{"compound": "RhCu3", "space_group": "I4/mmm", "method": "DFT (r2SCAN)", "lattice parameter a [Å]": 3.686, "lattice constant c [Å]": 7.152}
{"compound": "Ge9Si7", "space_group": "R3m", "system": "Al_Ge (site 6 of 9), 1 in 27", "method": "DFT (r2SCAN)", "lattice parameter a [Å]": 3.941, "lattice constant c [Å]": 77.08, "average nearest-neighbor distance at the 4-coordinate dopant site [Å]": 2.438, "per-atom volume change ΔV/V0 [%]": 0.330}
{"compound": "RhIr6Ti", "space_group": "Fm-3m", "system": "Fe_Rh, 1 in 4", "method": "DFT (r2SCAN)", "lattice parameter a [Å]": 7.678, "average nearest-neighbor distance at the 12-coordinate dopant site [Å]": 2.712, "per-atom volume change ΔV/V0 [%]": -0.238}
{"compound": "Cd2Mg2Se3Te", "space_group": "Cm", "method": "hybrid DFT (HSE06)", "lattice parameter a [Å]": 14.47, "cell parameter along the b axis [Å]": 4.368, "lattice constant c [Å]": 7.523}
{"compound": "CoPt3", "space_group": "Pm-3m", "system": "Zn substituting for Co, 1 in 8", "method": "DFT (r2SCAN)", "lattice parameter a [Å]": 3.873, "average nearest-neighbor distance at the 12-coordinate dopant site [Å]": 2.751, "per-atom volume change ΔV/V0 [%]": 0.228}
{"compound": "AlCuV", "space_group": "P4/nmm", "method": "DFT (r2SCAN)", "lattice parameter a [Å]": 3.067, "lattice constant c [Å]": 8.435, "density ρ [g/cc]": 5.923, "mean nearest-neighbour distance [Å]": 2.507, "min. internuclear distance [Å]": 2.435}
{"compound": "Ge2Si5C5", "space_group": "P3m1", "system": "Sn_Si (site 3 of 5), 1 in 20", "method": "DFT (r2SCAN)", "lattice parameter a [Å]": 3.178, "lattice constant c [Å]": 16.93, "average nearest-neighbor distance at the 4-coordinate dopant site [Å]": 2.615, "per-atom volume change ΔV/V0 [%]": 0.657}
{"compound": "Pt3Np", "space_group": "P6_3/mmc", "method": "DFT-PBEsol", "lattice parameter a [Å]": 5.781, "lattice constant c [Å]": 9.498, "experiment": "a = 5.822, c = 9.575 Å (X-ray powder diffractometry)"}
{"compound": "LaGaOSe2", "space_group": "Pca21", "method": "DFT (r2SCAN)", "lattice parameter a [Å]": 5.999, "cell parameter along the b axis [Å]": 12.30, "lattice constant c [Å]": 5.978}
{"compound": "ZrPd2O6", "space_group": "P-31m", "method": "DFT (r2SCAN)", "lattice parameter a [Å]": 5.092, "lattice constant c [Å]": 4.531}
{"compound": "Pd3Te2", "space_group": "R32", "method": "DFT (r2SCAN)", "lattice parameter a [Å]": 6.796, "lattice constant c [Å]": 8.067, "density ρ [g/cc]": 8.869, "mean nearest-neighbour distance [Å]": 2.682, "min. internuclear distance [Å]": 2.682, "experiment": "Pd3Te2 (Rh3Te2 type, Cmcm): density = 9.87 g/cm³ (X-ray density, X-ray diffraction)"}
{"compound": "Ni9GeSb2", "space_group": "P4/mmm", "method": "DFT (r2SCAN)", "lattice parameter a [Å]": 3.648, "lattice constant c [Å]": 10.87}